DFT results

MnCo3Pt2Ni2 [P-4m2] by DFT-LDA -> minimum optical phonon frequency ω_min at the Γ point (imaginary modes negative) 103.8 cm^-1
Hf2Si [I4/mcm], +3% uniaxial strain along [100] by DFT (PBEsol) -> mean atomic volume 18 Å3/atom
Sr12Si3GeO4 [Pm], -3% uniaxial strain along [001] by DFT (PBEsol) (remark: doubtful: the gap is so narrow that the bands may be crossed or inverted) -> calculated band gap 0.1 eV
CaCoS2O8 [C2/m], -1% uniaxial deformation along [100] by PBEsol+DMFT -> highest long-lived on-site d-electron moment in the paramagnetic (PM) phase 2.885 Bohr magnetons, instantaneous d-shell moment (maximum over sites) 2.905 Bohr magnetons
KSnAs [P63mc], (10-10) plane strained biaxially by +2%, remaining dimensions unchanged by GW (G₀W₀@PBEsol) -> calculated band gap 0.4 eV; vs experiment: unstrained KSnAs (P63mc): optical gap = 0.65 eV (from a Tauc plot for an indirect gap, at an unstated temperature, by diffuse reflectance)
HfGa12 [Fm-3m] by HSE06 hybrid DFT (remark: doubtful: it includes the strain energy of another functional's geometry) -> formation energy per atom 0.4 eV atom⁻¹
GaAl2N3 [Amm2] by HSE06 hybrid DFT -> calculated lowest direct bandgap 3.722 eV; vs experiment: GaAl2N3 (alloy, P63mc): band gap = 4.87 eV (film, optical transmittance and reflectance)
zirconium silicon sulfide [P4/nmm], (110) plane strained biaxially by -3%, remaining dimensions unchanged by r2SCAN meta-GGA -> ⟨d_NN⟩ 2.534 Å, min. Si–1NN distance 2.439 Å, maximum first-shell bond length around silicon 2.762 Å
MgGeTl2In2O8 [Cm] by SevenNet-0 (machine-learned potential) -> Voigt–Reuss–Hill shear modulus 22.93 GPa, E_Hill 62.22 GPa, ν (Hill average) 0.357, longitudinal sound velocity v_l (polycrystalline) 3.874 km s⁻¹, shear sound speed (polycrystalline) 1.828 km s⁻¹, Debye temperature from elastic constants 248.8 K
VCrFe4 [F-43m] by r2SCAN meta-GGA (remark: doubtful) -> formation energy per atom 0.1 eV atom⁻¹
TaTi5 [P6/mmm] by DFT (PBEsol) -> formation energy per atom 0.0 eV atom⁻¹
Pb4H6Cl10Si4 [P-1] by GLLB-SC -> calculated lowest direct bandgap 3.726 eV
Sr4Ti4O11 [Amm2] by DFT (PBEsol) -> density of states within about 0.4 eV of the Fermi energy 0.284 states/eV per atom, spin polarization near E_F 11.34 %, largest local spin magnetic moment μ_spin 0.290 Bohr magnetons
MnTa3B4 [Pmm2] by MACE-MPA-0 (machine-learned potential) -> bulk modulus K 287 GPa
CsVCl3 [P63/mmc], +1.5% biaxial strain in the (0001) plane, other dimensions held by DFT (PBEsol) (remark: doubtful: the run may have ended in a false, metastable or unconverged electronic or spin state) -> largest local spin magnetic moment μ_spin 1.868 Bohr magnetons, energy relative to the unstrained structure 0.516 meV per atom, direction-averaged in-plane stress σ_ip (positive for tension) 0.590 GPa; vs experiment: unstrained CsVCl3 (CsNiCl3 type, P63/mmc): ordered moment = 1.9 μB (single crystal, for V, extrapolated to 0 K)
V2CrIr9 [P4/mmm] by HSE06 hybrid DFT -> net magnetic moment μ 0.2 μB/atom
KIn3P2Te2 [P-4m2] by CAM-B3LYP -> calculated band gap 3.7 eV
Sn2Cu5S7 [C2], +2.4% biaxial strain in the (100) plane by LAK -> density of states within about 0.4 eV of the Fermi energy 0.417 states/eV per atom
Ba2ZnF6 [I4/mmm], under biaxial strain of -2% in the (110) plane by AM05 -> mean atomic volume 15 Å3/atom
Ba4Se3 [R-3m] by DFT (PBEsol) (remark: without LO-TO splitting) -> highest-frequency Γ mode without LO–TO splitting 138 cm^-1
Ga2Al5P7 [R3m] by PET-OMat-S (machine-learned potential) -> Voigt–Reuss–Hill shear modulus 48.29 GPa, E_Hill 120.6 GPa, C11 153.1 GPa, C12 48.40 GPa, C13 38.98 GPa, C33 161.8 GPa
LaCu3Sb2 [P-3m1] by DFT (PBEsol) -> formation energy per atom -0.4 eV atom⁻¹
Hf2FeCo2 [Immm] by SevenNet-l3i5 (machine-learned potential) -> mean atomic volume 15 Å3/atom
LaYP2 [R-3m] by RPA@r2SCAN -> formation energy per atom -1.8 eV atom⁻¹